Computed values

crystal  symmetry  system  experiment  method  remark  result
ScTeH  P-6m2, hexagonal  -  -  LDA  -  elastic constant C13 51.18 GPa; elastic constant C33 180.7 GPa; elastic constant C44 84.67 GPa; Poisson's ratio (Hill average) 0.189; longitudinal speed of sound in a polycrystal 5.464 km/s; transverse speed of sound in a polycrystal 3.385 km/s
AuCuLu2  Fm-3m, cubic  fixed Y2CuAu cell  -  PET-OMat-S (machine-learned potential)  -  lowest optical phonon at the zone centre (negative if imaginary) 47.37 cm⁻¹
ZnAu4Sc  P-1, triclinic  -  -  optB88-vdW  -  density of states within about 0.4 eV of the Fermi level 0.380 states/eV per atom
In2ZnCu2Se5  Cm, monoclinic  -  -  PBEsol  -  elastic Debye temperature 236.2 K
GaZn3Mn4Ge4  Amm2, orthorhombic  -  -  r²SCAN  -  lattice constant a 5.434 Å; lattice constant b 5.436 Å; lattice constant c 12.09 Å; density 7.216 g/cm³; mean distance to the nearest neighbour 2.518 Å
Hg3Mg2O5  I4/mmm, tetragonal  -  -  PBEsol  -  lowest optical phonon at the zone centre (negative if imaginary) -53.43 cm⁻¹
FeNb2Ta2  I4/mmm, tetragonal  -  -  PBEsol  doubtful: it relaxed to a cell whose proportions differ from the given one's by over 8%  net magnetic moment 0.10 μB/atom
Hg3Cd3Se2Te3S  Cm, monoclinic  -  -  LDA  doubtful: it includes the strain energy of another functional's geometry  energy of mixing from Cd3Hg3Se2Te4 and Cd3Hg3Se2S4 in the Cm structure 11.33 meV/atom
HfRuNiSi2  I-4m2  -  -  r²SCAN+rVV10  -  density of states within about 0.2 eV of the Fermi level 0.414 states/eV per atom
Rh2FeTi3  P4/mmm, tetragonal  -  -  PBEsol  -  lowest optical phonon at the zone centre (negative if imaginary) 68.00 cm⁻¹
Al6TiSc  P4/mmm, tetragonal  -  -  r²SCAN  -  volume 16.3 Å³/atom
CaBa2SiO  C2/m, monoclinic  -  -  PBEsol+D3(BJ)  doubtful: it includes the strain energy of another functional's geometry  formation energy -1.48 eV/atom
SnGe3C2  Cm  at 4 GPa  -  PBEsol  doubtful  density of states within about 0.2 eV of the Fermi level 0.286 states/eV per atom
Mg2SSe  P-4m2  -  -  PET-OMat-S (machine-learned potential)  -  volume 25.0 Å³/atom
Co2SbAsO2  P2_1, monoclinic  -  -  HSE06  -  mean distance from the O site to its 4 nearest neighbours 2.071 Å
V2Cu2C  R-3m  -  -  HSE06  without LO-TO splitting  highest zone-center phonon frequency 733 cm-1
BiSrBaSbO6  R3, rhombohedral  -  -  HSE06  -  volume 15.2 Å³/atom
Cu3AsS4  P-43m, cubic  (001)-plane biaxial strain: +1.6%  -  HSE06  -  energy relative to the unstrained cell 2.549 meV/atom; mean in-plane stress, positive in tension 1.362 GPa
MgCN2 (magnesium cyanamide)  R-3m, rhombohedral  -  -  HSE06+BSE  -  binding energy of the lowest direct exciton 1.508 eV; refractive index at 589 nm with excitons 1.968
In4IrCoSr2  Amm2, orthorhombic  -  -  PBEsol  without LO-TO splitting  highest zone-center phonon frequency 175 cm-1
Ga5PAs4  I-4m2, tetragonal  fixed In5PAs4 cell  -  GFN1-xTB (tight binding)  without LO-TO splitting  highest zone-center phonon frequency 253 cm-1
MgSnO3 (magnesium metastannate)  R32, rhombohedral  -  -  GW (G0W0@r²SCAN)  -  computed smallest direct gap 4.644 eV
Hg2Au2YMg  P-3m1, trigonal  fixed MgYAu2Zn2 cell  -  r²SCAN  -  lowest optical phonon at the zone centre (negative if imaginary) 45.60 cm⁻¹
NaTlCdTe2  C2/m  -  -  r²SCAN  without LO-TO splitting  highest zone-center phonon frequency 174 cm-1
In4N2PSb  Cm, monoclinic  -  -  PBEsol  -  lowest optical phonon at the zone centre (negative if imaginary) 38.89 cm⁻¹
Sn6Si3Ge  R3m  -  -  PET-OMAD-S (machine-learned potential)  -  shear modulus (Hill average) 23.14 GPa; Young's modulus (Hill average) 60.35 GPa; elastic constant C11 86.41 GPa; elastic constant C12 35.00 GPa; elastic constant C13 31.02 GPa; elastic constant C33 95.75 GPa
AlGa2InSb4  I-4, tetragonal  under uniaxial strain of +1% in the [110] direction  -  PBEsol  -  volume 30.2 Å³/atom
MgZnO2  R3m  +2% biaxial strain in the (0001) plane  -  PET-MAD-S 1.6 (machine-learned potential)  -  volume 12.1 Å³/atom
AlAu2Zr  P6_3/mmc, hexagonal  -  -  EAM (force field)  -  volume 20.2 Å³/atom
AgSr2Sb  R-3m, rhombohedral  -  -  LAK  doubtful: the gap is so narrow that the bands may be inverted  mean electron effective mass 0.18 m_e
C (carbon)  R-3m, rhombohedral  -  C (Fd-3m): volume 5.67 Å³/atom (313 K, diffraction)  LDA  -  volume 8.9 Å³/atom
FeRuO3  Amm2, orthorhombic  -  -  PBEsol  not the ground state  density 5.932 g/cm³; mean distance to the nearest neighbour 1.911 Å; lattice constant a 3.151 Å; lattice constant b 3.925 Å; lattice constant c 9.277 Å; mean distance from the Ru site to its 6 nearest neighbours 2.014 Å